K3Na4Te2 (space group Pmmn) by a learned potential, on a structure that the potential relaxed and DFT didn't -> volume after relaxation with a machine-learning interatomic potential instead of DFT 44.34 Å3/atom, E_f (MLIP energy and geometry, not DFT-relaxed) -0.695 eV/atom, MLP-predicted formation energy with respect to competing phases for a structure relaxed by the MLP only, without DFT 95 meV per atom
HfCo5 (space group R32) by a learned potential, on a structure that the potential relaxed and DFT didn't -> volume after relaxation with a machine-learning interatomic potential instead of DFT 12.34 Å3/atom, E_f (MLIP energy and geometry, not DFT-relaxed) -0.147 eV/atom, MLP-predicted formation energy with respect to competing phases for a structure relaxed by the MLP only, without DFT 47 meV per atom
Pd5Ge2Sb (space group I4/mcm) by a learned potential, on a structure that the potential relaxed and DFT didn't -> volume after relaxation with a machine-learning interatomic potential instead of DFT 15.48 Å3/atom, E_f (MLIP energy and geometry, not DFT-relaxed) -0.481 eV/atom, MLP-predicted formation energy with respect to competing phases for a structure relaxed by the MLP only, without DFT 106 meV per atom
OF2 (space group Aea2) by a learned potential, on a structure that the potential relaxed and DFT didn't -> volume after relaxation with a machine-learning interatomic potential instead of DFT 15.18 Å3/atom, E_f (MLIP energy and geometry, not DFT-relaxed) 0.033 eV/atom, MLP-predicted formation energy with respect to competing phases for a structure relaxed by the MLP only, without DFT 81 meV per atom
GeNb5Te3 (space group Cm) by a learned potential, on a structure that the potential relaxed and DFT didn't -> volume after relaxation with a machine-learning interatomic potential instead of DFT 20.56 Å3/atom, E_f (MLIP energy and geometry, not DFT-relaxed) -0.448 eV/atom, MLP-predicted formation energy with respect to competing phases for a structure relaxed by the MLP only, without DFT 68 meV per atom
DyYbMg4Zn2 (space group P-4m2) by a learned potential, on a structure that the potential relaxed and DFT didn't -> volume after relaxation with a machine-learning interatomic potential instead of DFT 21.77 Å3/atom, E_f (MLIP energy and geometry, not DFT-relaxed) -0.130 eV/atom, MLP-predicted formation energy with respect to competing phases for a structure relaxed by the MLP only, without DFT 63 meV per atom
NbMo6N4 (space group C2/m) by a learned potential, on a structure that the potential relaxed and DFT didn't -> volume after relaxation with a machine-learning interatomic potential instead of DFT 11.65 Å3/atom, E_f (MLIP energy and geometry, not DFT-relaxed) -0.422 eV/atom, MLP-predicted formation energy with respect to competing phases for a structure relaxed by the MLP only, without DFT 60 meV per atom
VBrF2 (space group Cmcm) by a learned potential, on a structure that the potential relaxed and DFT didn't -> volume after relaxation with a machine-learning interatomic potential instead of DFT 17.97 Å3/atom, E_f (MLIP energy and geometry, not DFT-relaxed) -2.422 eV/atom, MLP-predicted formation energy with respect to competing phases for a structure relaxed by the MLP only, without DFT 43 meV per atom
Ir3Ga2Sn (space group P63/mmc) by a learned potential, on a structure that the potential relaxed and DFT didn't -> volume after relaxation with a machine-learning interatomic potential instead of DFT 15.58 Å3/atom, E_f (MLIP energy and geometry, not DFT-relaxed) -0.334 eV/atom, MLP-predicted formation energy with respect to competing phases for a structure relaxed by the MLP only, without DFT 71 meV per atom
BaBi2O (space group P-3m1) by a learned potential, on a structure that the potential relaxed and DFT didn't -> volume after relaxation with a machine-learning interatomic potential instead of DFT 30.76 Å3/atom, E_f (MLIP energy and geometry, not DFT-relaxed) -1.311 eV/atom, MLP-predicted formation energy with respect to competing phases for a structure relaxed by the MLP only, without DFT 126 meV per atom
DyBi2InO6 (space group R3) by a learned potential, on a structure that the potential relaxed and DFT didn't -> volume after relaxation with a machine-learning interatomic potential instead of DFT 15.13 Å3/atom, E_f (MLIP energy and geometry, not DFT-relaxed) -2.004 eV/atom, MLP-predicted formation energy with respect to competing phases for a structure relaxed by the MLP only, without DFT 42 meV per atom
Ca3WN3 (space group Cmcm) by a learned potential, on a structure that the potential relaxed and DFT didn't -> volume after relaxation with a machine-learning interatomic potential instead of DFT 16.29 Å3/atom, E_f (MLIP energy and geometry, not DFT-relaxed) -0.933 eV/atom, MLP-predicted formation energy with respect to competing phases for a structure relaxed by the MLP only, without DFT 19 meV per atom
SnGe2Se3 (space group C2/m) by a learned potential, on a structure that the potential relaxed and DFT didn't -> volume after relaxation with a machine-learning interatomic potential instead of DFT 25.02 Å3/atom, E_f (MLIP energy and geometry, not DFT-relaxed) -0.300 eV/atom, MLP-predicted formation energy with respect to competing phases for a structure relaxed by the MLP only, without DFT 38 meV per atom
ZrRuTe (space group Pnma) by a learned potential, on a structure that the potential relaxed and DFT didn't -> volume after relaxation with a machine-learning interatomic potential instead of DFT 20.37 Å3/atom, E_f (MLIP energy and geometry, not DFT-relaxed) -0.683 eV/atom, MLP-predicted formation energy with respect to competing phases for a structure relaxed by the MLP only, without DFT 97 meV per atom
Ba2LuTaS6 (space group P21/c) by a learned potential, on a structure that the potential relaxed and DFT didn't -> volume after relaxation with a machine-learning interatomic potential instead of DFT 24.34 Å3/atom, E_f (MLIP energy and geometry, not DFT-relaxed) -1.997 eV/atom, MLP-predicted formation energy with respect to competing phases for a structure relaxed by the MLP only, without DFT 43 meV per atom
ordered Rb0.5Na0.5AlC2N4 (space group P21212) by a learned potential, on a structure that the potential relaxed and DFT didn't -> volume after relaxation with a machine-learning interatomic potential instead of DFT 11.88 Å3/atom, E_f (MLIP energy and geometry, not DFT-relaxed) -0.497 eV/atom, MLP-predicted formation energy with respect to competing phases for a structure relaxed by the MLP only, without DFT 61 meV per atom
KTi2SbO6 (space group P-3) by a learned potential, on a structure that the potential relaxed and DFT didn't -> volume after relaxation with a machine-learning interatomic potential instead of DFT 14.60 Å3/atom, E_f (MLIP energy and geometry, not DFT-relaxed) -2.643 eV/atom, MLP-predicted formation energy with respect to competing phases for a structure relaxed by the MLP only, without DFT 46 meV per atom
NbZn (space group P63/mmc) by a learned potential, on a structure that the potential relaxed and DFT didn't -> volume after relaxation with a machine-learning interatomic potential instead of DFT 16.04 Å3/atom, E_f (MLIP energy and geometry, not DFT-relaxed) 0.019 eV/atom, MLP-predicted formation energy with respect to competing phases for a structure relaxed by the MLP only, without DFT 166 meV per atom
Cu12Zn4Si3 (space group I-43d) by a learned potential, on a structure that the potential relaxed and DFT didn't -> volume after relaxation with a machine-learning interatomic potential instead of DFT 12.37 Å3/atom, E_f (MLIP energy and geometry, not DFT-relaxed) -0.006 eV/atom, MLP-predicted formation energy with respect to competing phases for a structure relaxed by the MLP only, without DFT 82 meV per atom
MgAu2O4 (space group P-1) by a learned potential, on a structure that the potential relaxed and DFT didn't -> volume after relaxation with a machine-learning interatomic potential instead of DFT 12.68 Å3/atom, E_f (MLIP energy and geometry, not DFT-relaxed) -0.850 eV/atom, MLP-predicted formation energy with respect to competing phases for a structure relaxed by the MLP only, without DFT 101 meV per atom
HfIr2Sn2 (space group P-3m1) by a learned potential, on a structure that the potential relaxed and DFT didn't -> volume after relaxation with a machine-learning interatomic potential instead of DFT 19.31 Å3/atom, E_f (MLIP energy and geometry, not DFT-relaxed) -0.548 eV/atom, MLP-predicted formation energy with respect to competing phases for a structure relaxed by the MLP only, without DFT 114 meV per atom
Tl2PtSiS4 (space group I4/mcm) by a learned potential, on a structure that the potential relaxed and DFT didn't -> volume after relaxation with a machine-learning interatomic potential instead of DFT 22.62 Å3/atom, E_f (MLIP energy and geometry, not DFT-relaxed) -0.565 eV/atom, MLP-predicted formation energy with respect to competing phases for a structure relaxed by the MLP only, without DFT 24 meV per atom
InSn6S8 (space group Fm-3m) by a learned potential, on a structure that the potential relaxed and DFT didn't -> volume after relaxation with a machine-learning interatomic potential instead of DFT 23.95 Å3/atom, E_f (MLIP energy and geometry, not DFT-relaxed) -0.493 eV/atom, MLP-predicted formation energy with respect to competing phases for a structure relaxed by the MLP only, without DFT 83 meV per atom
Li2Pd5AgH7 (space group Pmmm) by a learned potential, on a structure that the potential relaxed and DFT didn't -> volume after relaxation with a machine-learning interatomic potential instead of DFT 8.66 Å3/atom, E_f (MLIP energy and geometry, not DFT-relaxed) -0.177 eV/atom, MLP-predicted formation energy with respect to competing phases for a structure relaxed by the MLP only, without DFT 51 meV per atom
PtZrO4 (space group Cmmm) by a learned potential, on a structure that the potential relaxed and DFT didn't -> volume after relaxation with a machine-learning interatomic potential instead of DFT 11.72 Å3/atom, E_f (MLIP energy and geometry, not DFT-relaxed) -2.140 eV/atom, MLP-predicted formation energy with respect to competing phases for a structure relaxed by the MLP only, without DFT 59 meV per atom
MgIn2S4 (space group P2/m) by a learned potential, on a structure that the potential relaxed and DFT didn't -> volume after relaxation with a machine-learning interatomic potential instead of DFT 20.55 Å3/atom, E_f (MLIP energy and geometry, not DFT-relaxed) -0.963 eV/atom, MLP-predicted formation energy with respect to competing phases for a structure relaxed by the MLP only, without DFT 81 meV per atom; vs observed: MgIn2S4 (Fd-3m): volume = 21.80 Å³/atom (diffraction)
NaIn2As2 (space group R-3m) by a learned potential, on a structure that the potential relaxed and DFT didn't -> volume after relaxation with a machine-learning interatomic potential instead of DFT 26.54 Å3/atom, E_f (MLIP energy and geometry, not DFT-relaxed) -0.313 eV/atom, MLP-predicted formation energy with respect to competing phases for a structure relaxed by the MLP only, without DFT 84 meV per atom
Rh3VO7 (space group P-1) by a learned potential, on a structure that the potential relaxed and DFT didn't -> volume after relaxation with a machine-learning interatomic potential instead of DFT 10.29 Å3/atom, E_f (MLIP energy and geometry, not DFT-relaxed) -1.277 eV/atom, MLP-predicted formation energy with respect to competing phases for a structure relaxed by the MLP only, without DFT 70 meV per atom
Li5Si2B12 (space group R-3m) by a learned potential, on a structure that the potential relaxed and DFT didn't -> volume after relaxation with a machine-learning interatomic potential instead of DFT 11.85 Å3/atom, E_f (MLIP energy and geometry, not DFT-relaxed) -0.096 eV/atom, MLP-predicted formation energy with respect to competing phases for a structure relaxed by the MLP only, without DFT 144 meV per atom
Cs3AlH2CO2 (space group Pbca) by a learned potential, on a structure that the potential relaxed and DFT didn't -> volume after relaxation with a machine-learning interatomic potential instead of DFT 20.43 Å3/atom, E_f (MLIP energy and geometry, not DFT-relaxed) -1.136 eV/atom, MLP-predicted formation energy with respect to competing phases for a structure relaxed by the MLP only, without DFT 271 meV per atom
Hg2Zn (space group Immm) by a learned potential, on a structure that the potential relaxed and DFT didn't -> volume after relaxation with a machine-learning interatomic potential instead of DFT 20.33 Å3/atom, E_f (MLIP energy and geometry, not DFT-relaxed) 0.026 eV/atom, MLP-predicted formation energy with respect to competing phases for a structure relaxed by the MLP only, without DFT 26 meV per atom
Hg3In2 (space group I-43d) by a learned potential, on a structure that the potential relaxed and DFT didn't -> volume after relaxation with a machine-learning interatomic potential instead of DFT 26.27 Å3/atom, E_f (MLIP energy and geometry, not DFT-relaxed) 0.065 eV/atom, MLP-predicted formation energy with respect to competing phases for a structure relaxed by the MLP only, without DFT 100 meV per atom